First-principles data

| compound | symmetry | system | functional | remark | result | experiment |
|---|---|---|---|---|---|---|
| Ca2TiO4 | #227 | - | DFT (r2SCAN) | - | mass density 3.40 g/cc; energy above the convex hull of competing phases 88 meV atom⁻¹; E_coh 6.19 eV/atom | - |
| Y3MoO6 | #148 | (0001)-oriented surface | DFT (r2SCAN) | may be polar | specific surface energy 1.43 J/m² | - |
| Y3Pt4Ge6 | P21/m | (001) surface | DFT (r2SCAN) | - | r2SCAN energy change on adsorption of H2 without dissociation -0.18 eV | - |
| ScZrAs2 | #141 | - | DFT (r2SCAN) | - | mass density 5.84 g/cc; energy above the convex hull of competing phases 12 meV atom⁻¹; E_coh 5.32 eV/atom; density of states at the Fermi energy 0.40 per eV per atom | - |
| Ba3BiN | #194 | - | r²SCAN+rVV10 | - | incompressibility 29 GPa | - |
| Ac2InTe | Fm-3m | (111) surface | DFT (r2SCAN) | - | work function 3.28 eV | - |
| La3Pd4Ge4 | #71 | - | DFT (r2SCAN) | - | formation energy -0.97 eV/atom | - |
| Rb2Ti4O9 | #12 | - | r²SCAN, of the electrons alone, at long wavelengths | - | birefringence 0.271; refractive index (RI) 2.026 | - |
| Ca7SnTa12O38 | #146 | - | r²SCANh | - | theoretical band gap 3.19 eV | - |
| Cd3In2Se6 | R3 | - | r²SCAN+rVV10 | - | formation energy -0.70 eV/atom | - |
| Mn6GeSi | #123 | - | DFT (r2SCAN) | - | mass density 7.19 g/cc; energy above the convex hull of competing phases 1 meV atom⁻¹; E_coh 3.70 eV/atom; density of states at the Fermi energy 0.44 per eV per atom | - |
| TaRhGe | #62 | (101)-oriented surface | DFT (r2SCAN) | - | work function 4.36 eV | - |
| ZrTaN3 | #62 | - | DFT (r2SCAN) | - | mass density 9.72 g/cc; energy above the convex hull of competing phases 54 meV atom⁻¹; E_coh 7.07 eV/atom | - |
| orthorhombic perovskite SrZrO3 | #62 | (101)-oriented surface | r²SCAN+rVV10 | - | specific surface energy 1.44 J/m² | - |
| NbAuAl2 | #123 | - | DFT (r2SCAN) | - | formation energy -0.32 eV/atom | - |
| TmAgPb | #189 | (11-21)-oriented surface | DFT (r2SCAN) | - | specific surface energy 0.97 J/m² | - |
| Zr5Si3B | #193 | (11-20)-oriented surface | DFT (r2SCAN) | - | specific surface energy 2.02 J/m² | - |
| zincblende AlP | - | Li at the Al position (LiAl) | the study of a defect (r²SCAN, along one configuration coordinate) | - | full width at half-maximum (FWHM) of the defect-related PL band at 300 K 0.35 eV; Huang–Rhys parameter S of the defect center 8.3 | - |
| ScPd6Si4 | #187 | - | DFT (LDA) | - | formation energy -0.85 eV/atom | - |
| Zn2SnS4 | #82 | - | hybrid DFT (HSE06) | - | theoretical E_g (direct) 2.63 eV; theoretical band gap with SOC 2.61 eV; mass density 3.94 g/cc; energy above the convex hull of competing phases 40 meV atom⁻¹ | - |
| TiV2O4 | #227 | (310)-oriented surface | r²SCAN+U+rVV10 | - | specific surface energy 1.89 J/m² | - |
| hcp Tb | #194 | no spin | r²SCAN+D4 | - | volume per atom 32.3 A^3/atom | Tb (P63/mmc): volume = 32.13 Å³/atom (diffraction) |
| AcMg3Zn2 | P6/mmm | - | DFT (r2SCAN) | - | shear elastic modulus 29 GPa; modulus of elasticity 72 GPa | - |
| RhMo7(P2O7)8 | #2 | - | r²SCAN+U | - | shear elastic modulus 48 GPa; modulus of elasticity 116 GPa | - |